Simulation summary

| formula | symmetry | case | method | result | experimental value |
|---|---|---|---|---|---|
| SnGeSeTe | R3m, No. 160 | under biaxial strain of +2% in the (10-10) plane | DFT-PBEsol | strain-induced change in total energy 4.760 meV/atom; average in-plane stress (σ<sub>xx</sub> + σ<sub>yy</sub>)/2 (tensile > 0) 1.412 GPa | - |
| AgInS2 | R-3m | - | PET-MAD-S 1.6 (machine-learned potential) | volume per atom 19.9 Å^3/atom | volume = 19.76 Å³/atom (diffraction) |
| KHgBr3 | Pm-3m | - | DFT (LDA) | density of states within about 0.2 eV of the Fermi energy 0.165 states/eV per atom; polycrystalline shear modulus in the Voigt-Reuss-Hill approximation 9.84 GPa; Hill-averaged Young's modulus 26.89 GPa; elastic modulus C<sub>11</sub> 57.25 GPa; elastic modulus C<sub>12</sub> 21.67 GPa; elastic modulus C<sub>44</sub> 6.47 GPa | - |
| Nb<sub>5</sub>Ir<sub>7</sub> | Pmm2, No. 25 | under biaxial strain of +3.6% in the (001) plane | DFT (LDA) | calculated energy gap 0.00 eV | - |
| CsScTe<sub>2</sub> | P6<sub>3</sub>/mmc, No. 194 | - | DFT (r2SCAN) | lowest zone-centre optic mode frequency (negative when imaginary) 29.29 cm⁻¹ | - |
| Ti<sub>5</sub>C<sub>2</sub>N<sub>3</sub> | Immm, No. 71 | under biaxial strain of -1.5% in the (001) plane | DFT (r2SCAN) | a-axis lattice constant 2.974 angstrom; b-axis lattice constant 4.204 angstrom; unit cell dimension c 15.23 angstrom; mass per unit volume 5.326 g/cm^3; mean nearest-neighbour distance 2.102 angstrom; d<sub>min</sub>(Ti–first shell) 2.102 angstrom | - |
| distorted-rutile NbO<sub>2</sub> | I4<sub>1</sub>/a, No. 88 | - | DSH | calculated energy gap 1.55 eV | band gap = 0.88 eV |
| CuFe<sub>2</sub>Se<sub>4</sub> | C2/m, No. 12 | - | r2SCAN+rVV10 | net magnetization 0.79 Bohr magnetons per atom | - |